| formula | space group | case | experiment | method | result |
|---|---|---|---|---|---|
| lithium tantalate | Cmmm | - | LiTaO3 (R3c): band gap = 4.64 eV (optical absorption edge) | HSE06 | calculated E_gap 3.84 eV |
| YZr2Au4Zn | R-3m | - | - | MACE-MPA-0 (machine-learned potential) | polycrystalline shear modulus in the Voigt-Reuss-Hill approximation 31.13 GPa; VRH-averaged elastic modulus E 80.75 GPa; single-crystal elastic constant C11 164.0 GPa; single-crystal elastic constant C12 83.77 GPa; single-crystal elastic constant C13 35.92 GPa; single-crystal elastic constant C33 60.13 GPa |
| PdNb2S6 | - | sheet | - | r2SCAN | vacuum work function 5.74 eV |
| U2PN2 | I4/mmm | - | - | PBEsol | cell length a 3.692 angstrom; length of lattice vector c 10.97 angstrom; crystallographic density D_x 11.88 g/cm3; mean nearest-neighbour distance 2.377 angstrom |
| intermetallic Mo2Au | I4/mmm | - | - | r2SCAN | atomic volume 16.1 Å3/atom |
| titanium orthosilicate | F-43m | - | - | DSH | calculated E_gap 9.18 eV |
| monoclinic aluminum niobate | C2/m | under uniaxial strain of +1.6% in the [010] direction | - | r2SCAN | distance from Al to its farthest first-shell neighbor 1.958 angstrom; ⟨ε_⊥⟩ -0.401 % |
| Pb3Zn2Te5 (lead zinc telluride) | Cm | - | - | r2SCAN | electron effective mass m* 0.25 mₑ |